Calculated properties

With HSE06, we obtain for cubic Sr2CrMoO6 (space group Fm-3m) a formation energy of -2.57 eV per atom.

Calculations on trigonal PbB2O3F2 (space group P31m) with PBE yield a formation energy of -2.38 eV per atom.

With vdW-DF-cx, we obtain for rhombohedral BaMg4SnSb2 (space group R-3m) a formation energy of -0.59 eV per atom.

Calculations on beta-gallium oxyhydroxide (space group Pmn21) with r2SCAN+rVV10 yield a formation energy of -1.77 eV per atom. As measured, GaO(OH) (Pnma) has a formation enthalpy of -705.1 kJ/mol (powder, from solubility measurements and heat-capacity entropy).